DFT results

LiFeSe2 (I-42d)
functional: r²SCAN
average volume per atom: 23 Å³ per atom

TiCl2F (Immm)
functional: r²SCAN
theoretical minimum direct energy gap: 0.84 eV

KBaPt2As2 (P-6m2)
functional: r²SCAN
E_form: -0.8 eV atom⁻¹

Gd2O2Br (I4/mmm)
functional: r²SCAN+rVV10
E_form: -3.2 eV atom⁻¹

Ba2Mn2CoAs2O2 (I4/mmm)
functional: r²SCAN
maximum local magnetic moment: 3.96 μB
net magnetization: 0.00 T
energy by which FM order is favored over the best competing order: -241 meV per magnetic atom

double perovskite La2NiTiO6
functional: r²SCAN+U
theoretical minimum direct energy gap: 3.52 eV

AgCuNiF6 (Pc)
functional: r²SCAN+U
theoretical band gap: 0.0 eV

PdIn (Pm-3m)
functional: GGA-PBE
E_form: -0.5 eV atom⁻¹
lab value: formation enthalpy -122.8 kJ/mol (powder, 320 K, liquid-tin solution calorimetry)

NaFeCl4 (P21/c)
functional: r²SCAN+U+rVV10
ρ_calc: 2.69 g/cm3

LiFe3O5 (Cc)
functional: GGA-PBE
ρ_calc: 3.66 g/cm3
energy relative to competing phases: 31 meV/atom
atomisation energy per atom: 4.98 eV atom⁻¹

CuPdO2 (I4122)
functional: r²SCAN
E_form: -0.7 eV atom⁻¹

KAuI4 (potassium tetraiodoaurate) (P21/c)
functional: optB86b-vdW
average volume per atom: 39 Å³ per atom

LiTl2AgTe2 (P-4m2)
functional: PBEsol, harmonic
PBEsol frequency of the lowest zone-center optical mode (imaginary given as negative): 30 cm-1
PBEsol wavenumber of the highest mode at q = 0 with no LO-TO correction: 277 cm-1
PBEsol-calculated frequency of the lowest-lying cell-doubling phonon (negative for an unstable mode): -6 cm-1
upper edge of the PBEsol phonon spectrum: 283 cm-1

Be2NbN3 (Pbcn)
functional: r²SCAN
average volume per atom: 10 Å³ per atom

LiAg2I3 (Cmme)
functional: r²SCAN+rVV10
modulus of rigidity: 6 GPa
tensile modulus: 15 GPa

PbBi2O4Br2 (C2/c)
functional: r²SCAN+rVV10
average volume per atom: 19 Å³ per atom

NdMg3Pt3In2 (Amm2)
functional: r²SCAN
E_form: -0.8 eV atom⁻¹

Li4BiSe2I3 (P3m1)
functional: r²SCAN+D4
theoretical band gap: 1.5 eV

hexagonal lithium potassium sulfate
functional: r²SCAN0
average volume per atom: 14 Å³ per atom
lab value: volume 14.12 Å³/atom (diffraction)

D03 Fe3Ni
functional: r²SCAN
average volume per atom: 12 Å³ per atom

Sc2Co (I4/mcm)
functional: r²SCAN
theoretical band gap: 0.0 eV

Be6B2O9 (P21)
functional: r²SCAN
ρ_calc: 3.10 g/cm3
atomisation energy per atom: 6.40 eV atom⁻¹

LaAuGa2 (Cmcm), no spin
functional: r²SCAN+rVV10
incompressibility: 91 GPa

Rb2CoFeO4 (Pc)
functional: r²SCAN+U
theoretical minimum direct energy gap: 1.54 eV

KNiCrF6 (F-43m), transition: Curie
functional: r²SCAN fit to orders, Monte Carlo
T_C (energy-mapping method): 120 K

RbTiF5 (Imma)
functional: r²SCAN+U
theoretical band gap: 5.2 eV

CsPO2F2 (I41md)
functional: HSE
theoretical minimum direct energy gap: 6.98 eV

Cs2CuAlF6 (P4/mmm)
functional: HSE
theoretical band gap: 4.0 eV

vacancy-ordered double perovskite cesium hexabromopalladate(IV) (Fm-3m)
functional: HSE06 with spin-orbit coupling
difference between the minimum direct gap and the fundamental gap (HSE06+SOC): 0.10 eV

KBeH3 (Pnma)
functional: r²SCAN+rVV10
net spin moment: 0.0 μ_B/atom

ScCrF6 (R32)
functional: r²SCAN+U
modulus of rigidity: 34.1 GPa
tensile modulus: 69 GPa

Na4OBr2 (I4/mmm)
functional: r²SCAN
net spin moment: 0.0 μ_B/atom